compound; symmetry; case; method; theoretical band-gap energy [eV]; measured
tetragonal HfSnS₄; I-4; -; DFT (PBEsol); 1.45; -
C; Fd-3m; at 4 GPa; GW (G0W0@PBE); 5.51; C (diamond, Fd-3m) at ambient pressure: band gap 5.4 eV (300 K)
layered LiRhO₂; -; -; DFT (PBE); 1.28; -
cubic RbBr; Fm-3m; on the lattice of RbI; GW (G0W0@PBE); 6.68; unstrained RbBr (rocksalt, Fm-3m): band gap 7.4 eV
zinc-blende AlP; F-43m; -; HSE06@PBE; 2.31; band gap 2.45 eV (300 K)
cubic InB₃N₄; P-43m; -0.75% biaxial strain in the (001) plane; DFT (r2SCAN); 3.81; -
cubic CsAu; Pm-3m; -; DFT (PBE); 0.88; optical gap 2.5 eV (strong excitonic absorption threshold, weaker absorption at lower energies, optical absorption)
rhombohedral Ba₂N; R-3m; +1.2% biaxial strain in the (0001) plane; DFT (r2SCAN); 0.00; unstrained Ba2N (R-3m): band gap 0 eV (metallic, no gap)
2H delafossite AgCoO₂; -; -; PBE+D2; 0.46; -
zinc-blende CdS; -; -3.6% biaxial strain in the (001) plane; DFT (PBEsol); 0.90; unstrained CdS (F-43m): band gap 2.5 eV
α-LiAlO2; R-3m; +0.8% biaxial strain in the (11-20) plane; DFT (PBEsol); 6.21; -
HfPtSi; F-43m; -; PBE0@PBE; 2.22; -